1. W2Rh3Co3 in #38, uniaxial strain ∥ [001]: +1%: PBEsol computed E_gap 0.00 eV
2. Bi4S3Te3, two-dimensional structure, in-plane uniaxial ε = +3%, ⊥ shortest lattice translation: HSE06 computed E_gap 1.39 eV
3. K2AgInBr6 in #225: WC computed E_gap 0.00 eV
4. Sn4S5Se3 in #8, uniaxial strain ∥ [010]: -1.2%: WC computed E_gap 0.40 eV [measured: unstrained SnS1.25Se0.75 (alloy, P-3m1): optical gap = 1.71 eV (300 K, piezoreflectance)]
5. MgTe3 in P-421m, -3% biaxial strain in the (001) plane, other dimensions held: HSE06@PBE computed E_gap 0.71 eV
6. spinel Hf3N4: PBE0 computed E_gap 2.61 eV [measured: Hf3N4 (cubic (c-Hf3N4), I-43d): band gap = 1.8 eV]
7. MgScGaSnN4 in #6, +1.2% equibiaxial strain in (100): HSE06+D3(BJ)-ATM computed E_gap 2.38 eV
8. TiWSi4 in #22, +0.8% equibiaxial strain in (001): PBEsol computed E_gap 0.00 eV
9. Y2AlN3 in #12: HSEsol computed E_gap 1.55 eV
10. VNbO4 in #109, spin-paired calculation: PBEsol computed E_gap 0.00 eV
11. Na3CuO3 in P42/mnm, -1.5% biaxial strain in the (110) plane: B3LYP computed E_gap 3.06 eV
12. WZ InP: PBE computed E_gap 0.51 eV [measured: InP (P63mc): band gap = 1.42 eV (nanostructure, 300 K, photoluminescence)]